DFT results

At the MS-B86bl level, Ag2BiGaO4 [P-3m1] shows a volume of 15 Å³/atom. According to optPBE-vdW, monoclinic ordered MoS<sub>1.75</sub>Se<sub>0.25</sub> [Cm, #8] has a volume of 19 Å³/atom. At the vdW-DF3-opt1 level, V3Ni2 [I4/mmm] shows a volume of 12 Å³/atom. At the hybrid DFT (HSE06) level, hexagonal In<sub>3</sub>Rh<sub>2</sub>La [P6/mmm, #191] shows a volume of 22 Å³/atom. At the MACE-MPA-0 (machine-learned potential) level, cubic PbZr<sub>3</sub>Ba<sub>4</sub>O<sub>12</sub> [Im-3m, #229] shows a volume of 16 Å³/atom. At the rigid-ion Morse (force field) level, cubic Sr<sub>3</sub>SiO<sub>5</sub> [P-43m, #215] shows a volume of 16 Å³/atom. Measurements on Sr3SiO5 (P4/ncc) find a volume of 14.32 Å³/atom (diffraction). According to DFT (PBEsol), monoclinic KCP [Cc, #9] has a volume of 31 Å³/atom. At the vdW-DF-cx level, monoclinic Li2YLuSeS3 [Pm, monoclinic] shows a volume of 20 Å³/atom. At the DFT (PBEsol) level, hexagonal MoW<sub>5</sub>N<sub>6</sub> [P-62m, #189] shows a volume of 10 Å³/atom. According to DFT (PBEsol), Ba3SrZn4O8 [Pm] has a volume of 15 Å³/atom. According to PBEsol+D3, tetragonal Sr<sub>2</sub>RbCsAs<sub>2</sub> [P4mm, #99] has a volume of 38 Å³/atom. According to HISS, δ-AuSn [P63/mmc] (+3% uniaxial strain along [1-100]) has a volume of 23 Å³/atom. When unstrained AuSn (P63/mmc) is measured, the volume is 22.35 Å³/atom (diffraction).